DFT results

Rb2InScS4 (P2/m) was studied in MACE-MPA-0 (machine-learned potential), where its bulk modulus B_0 equals 43 GPa.
CaPbF4 (P4/mmm) was studied in DFT-PBEsol, where its bulk modulus B_0 equals 81 GPa.
Within MACE-MPA-0 (machine-learned potential), Rb₂In₂PbSn (P4mm) is found to have a bulk modulus B_0 of 13 GPa.
MoP (Pnma) was studied in PET-OMAD-S (machine-learned potential), where its bulk modulus B_0 equals 202 GPa. Experimentally, MoP (WC-type hexagonal, P-6m2) has a bulk modulus of 213 GPa (powder, 300 K, high-pressure synchrotron XRD).
MgLu3O (Pm-3m) was studied in hybrid DFT (HSE06), where its bulk modulus B_0 equals 76 GPa.
Hf4CN (Cmmm) was studied in hybrid DFT (HSE06), where its bulk modulus B_0 equals 196 GPa.
TiRh2Al3 (Pm) was studied in PET-MAD-S 1.6 (machine-learned potential), where its bulk modulus B_0 equals 141 GPa.
Ta₇Pt (I4/mmm) was studied in MACE-MPA-0 (machine-learned potential), where its bulk modulus B_0 equals 242 GPa.
Within DFT-PBEsol, Pb3S2Se (P-3m1) is found to have a bulk modulus B_0 of 58 GPa.
Within hybrid DFT (HSE06), Ni4InGe3 (Im-3m) is found to have a bulk modulus B_0 of 144 GPa.
Within SevenNet-l3i5+D3(BJ) (machine-learned potential), NbTe₂Br₂ (P1̄) (remark: doubtful: it relaxed to a cell whose proportions differ from the given one's by over 8%) is found to have a bulk modulus B_0 of 28 GPa.
Ta3Al5 (Cmmm) was studied in GAM, where its bulk modulus B_0 equals 159 GPa.
Within DFT-PBEsol, ordered Mg₀.₇₅Cd₀.₂₅B₂ (P6/mmm) is found to have a bulk modulus B_0 of 154 GPa.
MgPd₂Ga (P6₃/mmc) was studied in DFT-PBEsol, where its bulk modulus B_0 equals 115 GPa.
BeZnS₂ (I4̄2d) was studied in PET-OMAD-S (machine-learned potential), where its bulk modulus B_0 equals 84 GPa.
Na₂Fe₂OSe₂ (I4/mmm) was studied in DFT-PBEsol, where its bulk modulus B_0 equals 48 GPa.